Computed values

compound, symmetry, case, theory, remark, result, experiment
Ti2B2C, R-3m, compare: mixture, RPBE, -, volume calculated with the RPBE functional 9.40 Å³ per atom; ΔE_f (RPBE) -0.929 eV atom⁻¹, -
Ba3CeNiO6, R-3c, compare: mixture, RPBE, -, volume calculated with the RPBE functional 17.15 Å³ per atom; ΔE_f (RPBE) -2.338 eV atom⁻¹; highest RPBE on-site magnetic moment 1.50 Bohr magnetons, -
Cd2Pt2O7, Fd-3m, compare: mixture, RPBE, -, volume calculated with the RPBE functional 12.54 Å³ per atom; ΔE_f (RPBE) -0.562 eV atom⁻¹, -
HfOsAs, P-62m, compare: mixture, RPBE, -, volume calculated with the RPBE functional 16.81 Å³ per atom; ΔE_f (RPBE) -0.481 eV atom⁻¹, -
SmAg4In, F-43m, compare: mixture, RPBE, 4f levels left out, volume calculated with the RPBE functional 21.77 Å³ per atom; ΔE_f (RPBE) -0.234 eV atom⁻¹, -
marcasite LiO2, Pnnm, compare: mixture, RPBE, -, volume calculated with the RPBE functional 10.31 Å³ per atom; ΔE_f (RPBE) -0.790 eV atom⁻¹; highest RPBE on-site magnetic moment 0.26 Bohr magnetons, volume 9.61 Å³/atom (diffraction)